Simulation summary

When Hf3S4Se2 (space group P-3m1, No. 164) (+1% biaxial strain parallel to (0001)) is calculated with LDA, the volume per atom is 21.8 Å3/atom. When In4GaAs3Sb2 (space group Cm, No. 8) (+1.6% biaxial strain parallel to (010)) is calculated with PBEsol, the volume per atom is 30.1 Å3/atom. When Ag3AuCu2Sn2 (space group Amm2) (-1.5% biaxial strain in the (001) plane) is calculated with PBE, the volume per atom is 18.0 Å3/atom. When TaN (P6/mmm) is measured, the volume is 11.28 Å³/atom (diffraction). We ran PBEsol on delta-TaN and found that its volume per atom is 10.5 Å3/atom. We ran LDA on Hf3ZrCN3 (space group R3m) (-1% uniaxial strain along [0001]) and found that its volume per atom is 11.5 Å3/atom. Experiment gives ZrVF6 (Fm-3m) a volume of 16.74 Å³/atom (diffraction). When ZrVF6 (space group I4/mmm, No. 139) is calculated with MACE-MPA-0 (machine-learned potential), the volume per atom is 17.7 Å3/atom. We ran GFN1-xTB (tight binding) on Ga2AlP3 (space group I-4m2, No. 119) and found that its volume per atom is 22.1 Å3/atom. When Mo3ZrNb2N6 (space group P3m1, No. 156) is calculated with r2SCAN, the volume per atom is 10.6 Å3/atom. When CdMnTe2 (space group Cm, No. 8) is calculated with PBEsol, the volume per atom is 31.7 Å3/atom. When Ti2V2Si3Ge (space group Pmm2, No. 25) (uniaxially strained by +1.5% along [001]) is calculated with PBEsol, the volume per atom is 13.8 Å3/atom. We ran LDA on Sn3Nb3C4Ge2 (space group P3m1, No. 156) and found that its volume per atom is 17.7 Å3/atom. When SrCaPb2O6 (space group Imm2, No. 44) is calculated with LDA, the volume per atom is 14.0 Å3/atom. When Mg8S7Se (space group P3m1) is calculated with MACE-MPA-0 (machine-learned potential), the volume per atom is 23.7 Å3/atom. When Ag7In3 (space group P3m1, No. 156) (uniaxially strained by +1.6% along [0001]) is calculated with PET-MAD-S 1.6 (machine-learned potential), the volume per atom is 19.7 Å3/atom. When WMoSe6 (space group P4/mmm, No. 123) is calculated with PBE, the volume per atom is 30.2 Å3/atom. We ran SevenNet-l3i5 (machine-learned potential) on MnFePdNi (space group Pmmm, No. 47) and found that its volume per atom is 12.7 Å3/atom.